Formula & Space group & System & Functional & Remark & Volume [Å³/atom] & observed \\
\hline
Au$_2$NiSn & Fm-3m, No. 225 & - & TPSS & - & 17 & - \\
4H-SiC & - & - & PBE & - & 10 & SiC (R3m): volume 10.33 Å³/atom (diffraction) \\
AgGaTe$_2$ & I4/mcm, No. 140 & - & PET-MAD-S 1.6 (machine-learned potential) & - & 27 & AgGaTe2 (I-42d): volume 29.51 Å³/atom (diffraction) \\
RuNiGeSi & P2$_1$/m, No. 11 & +1.5% biaxial strain in the (010) plane & PET-OMat-S (machine-learned potential) & - & 14 & - \\
HfZr$_2$TiO$_8$ & I-42m, No. 121 & - & PBE & - & 11 & - \\
chalcopyrite ZnSnSb$_2$ & - & - & SCAN & - & 31 & - \\
MoCoSi & P-62m, No. 189 & - & PBE & - & 13 & - \\
LiNbS$_2$ & P-6m2, No. 187 & -1.5% biaxial strain in the (0001) plane & PBEsol & - & 15 & unstrained LiNbS2 (P63/mmc): volume 15.49 Å³/atom (diffraction) \\
PbTiO$_3$ & I4/mcm, No. 140 & - & PET-MAD-S 1.6 (machine-learned potential) & - & 12 & PbTiO3 (P4mm): volume 12.66 Å³/atom (90 K, diffraction) \\
GaSe & P-6m2 & +2.4% uniaxial strain along [11-20] & PET-OMAD-S+D3(BJ) (machine-learned potential) & - & 23 & unstrained GaSe (P-6m2): volume 24.14 Å³/atom (diffraction) \\
Ga$_5$AlN$_6$ & Cm, No. 8 & - & RPBE & - & 12 & - \\
CaZn$_3$O$_4$ & R3m, No. 160 & -1.2% uniaxial strain along [11-20] & PBEsol & - & 13 & - \\
CoRhIr$_2$Cu$_2$ & Pmm2, No. 25 & - & PET-OMat-S (machine-learned potential) & - & 13 & - \\
VO$_2$ & I4/mmm, No. 139 & -0.5% biaxial strain in the (100) plane & MACE-MPA-0 (machine-learned potential) & - & 24 & unstrained VO2 (P21/c): volume 9.84 Å³/atom (diffraction) \\
FeZnO2 & C2/m & - & MACE-MPA-0 (machine-learned potential) & not the ground state; doubtful: it relaxed to a cell whose proportions differ from the given one's by over 8% & 11 & - \\
W$_2$SSe$_3$ & P3m1, No. 156 & +1% uniaxial strain along [1-100] & SevenNet-l3i5+D3(BJ) (machine-learned potential) & - & 19 & - \\
Ba$_2$SnPbO$_6$ & P4/mmm, No. 123 & - & PBE & - & 16 & - \\
ZnGa$_2$Se$_4$ & Ama2, No. 40 & -0.5% biaxial strain in the (001) plane & PET-MAD-S 1.6 (machine-learned potential) & - & 24 & - \\
Sn2CS & P63/mmc & - & PBEsol & - & 18 & - \\
Ta$_4$WN$_5$ & P-6m2, No. 187 & - & rev-vdW-DF2 & - & 11 & - \\
CuPt-ordered In$_2$PAs & - & - & PBE & - & 28 & - \\
rock-salt TiN & - & - & LDA & - & 9 & volume 9.49 Å³/atom (diffraction) \\
PbSiC$_2$ & P6$_3$mc, No. 186 & - & PET-OMAD-S (machine-learned potential) & - & 14 & - \\
TbAl$_4$ & Imma, No. 74 & -2% biaxial strain in the (001) plane & PBEsol & - & 18 & - \\